We ran SOGGA11 on Y2ScPt6Pd3 (C2/m, #12) ((010) in-plane biaxial strain of +0.75%) and found that its volume is 17.0 Å³/atom.

We ran r²SCAN on MgZnPb2As4 (I-4, #82) (using the MgZnSn2As4 cell parameters) and found that its mean distance to the nearest neighbour is 2.506 Å and its mean distance from the Pb site to its 4 nearest neighbours is 2.677 Å.

We ran HISS on ZrCoNiSi2 (I-4m2, #119) and found that its bulk modulus is 177 GPa.

We ran GGA-PBEsol on Cd2In3AlO8 (R-3m) (remark: doubtful) and found that its hole mass (harmonic mean over directions) is 1.578 m_e.

When LiYRhAs (F-43m, #216) is calculated with vdW-DF, the formation energy is -0.76 eV/atom.

We ran GGA-PBEsol on Cs2PbBr4 (C2/m, #12) (remark: doubtful) and found that its electron effective mass is 0.63 m_e.

Measurements on Fe3N (P6322) find an ordered moment of 2 μB (powder, for Fe, SQUID magnetometry). We ran HSE on epsilon-Fe3N and found that its density of states within about 0.2 eV of the Fermi level is 0.286 states/eV per atom, its spin polarisation near the Fermi level is -45.12 % and its largest spin moment on one atom is 3.268 μB.

In the lab, unstrained GeS (Pnma) shows a band gap of 1.8 eV (300 K). When alpha-GeS (+1.6% uniaxial deformation along [001]) is calculated with HSE, the calculated band gap is 1.68 eV.

When WTiC2 (P-6, #174) is calculated with HSE, the calculated band gap is 0.00 eV.

When AlInGaBAs4 (Pm) (at 1.5 GPa) is calculated with PET-OMat-S (machine-learned potential), the volume is 21.8 Å³/atom.

We ran AM05 on V2AlZn5 (C222, #21) (remark: doubtful: it includes the strain energy of another functional's geometry) and found that its formation energy is 0.09 eV/atom.

We ran PET-OMat-S (machine-learned potential) on MnSn (P2_13, #198) and found that its lowest optical phonon at the zone centre (negative if imaginary) is 82.13 cm⁻¹.

We ran rVV10 on C2F6S (P21/m) (at 3 GPa) and found that its volume is 11.7 Å³/atom.

We ran r²SCAN on NaLa2TaS2O4 (P1) and found that its mean distance from S to its nearest neighbour is 2.501 Å.

We ran GGA-PBEsol on Cr2FeAl (Pmmm, #47) ((001) in-plane biaxial strain of -1.2%) (remark: doubtful) and found that its density of states within about 0.2 eV of the Fermi level is 0.933 states/eV per atom, its mean Fermi velocity is 2.388 10⁵ m/s, its spin polarisation near the Fermi level is -41.34 %, its largest spin moment on one atom is 1.126 μB, its energy relative to the unstrained cell is 4.222 meV/atom and its mean in-plane stress, positive in tension is -4.701 GPa.

We ran GFN1-xTB (tight binding) on GeBi2Te4 (R-3m) (+1.5% uniaxial strain along [1-100], other dimensions held) and found that its energy relative to the unstrained cell is 1.610 meV/atom and its uniaxial stress, positive in tension is 1.198 GPa.